Computed values

formula, symmetry, system, measured, functional, result
Gd2ZrO5, Cmcm, -, -, HSE06 hybrid DFT, calculated band gap 5.5 eV
tetragonal Zr4CuN2, I4/mmm, -, -, r2SCAN meta-GGA, density 7.07 g/cm³; energy above competing phases 69 meV/atom; cohesive energy 6.35 eV/atom; states at Fermi level 0.59 per eV per atom
hexagonal BaAgBi, P6_3/mmc, -, volume 32.39 Å³/atom (diffraction), r2SCAN+rVV10, volume 33 Å³ per atom
monoclinic BaAl2Ti2O8, C2/c, -, -, r2SCAN meta-GGA, electron self-trapping energy 1.19 eV; depth of the self-trapped electron's level 2.53 eV
orthorhombic NiBeP, Pnma, "(201) face, slab: large", -, r2SCAN meta-GGA, adsorption energy of C by r2SCAN 4.02 eV; adsorption energy of O by r2SCAN -0.40 eV; adsorption energy of C less that of O by r2SCAN 4.417 eV
orthorhombic K2SbF5, Cmcm, -, -, r2SCAN meta-GGA, density 3.62 g/cm³; cohesive energy 3.91 eV/atom
Laves phase U2Fe3Ge, P63/mmc, -, -, r2SCAN meta-GGA, volume 16 Å³ per atom
CaNiAl2, Cmcm, -, -, r2SCAN meta-GGA, elongation of the equilibrium shape 1.01; flatness of the equilibrium shape 1.36; share of the equilibrium shape on its main form of face 21 %; mean surface energy of the equilibrium shape 1.202 J/m²; formation energy of a 5 nm particle -0.321 eV per atom; sphericity of the equilibrium shape 0.93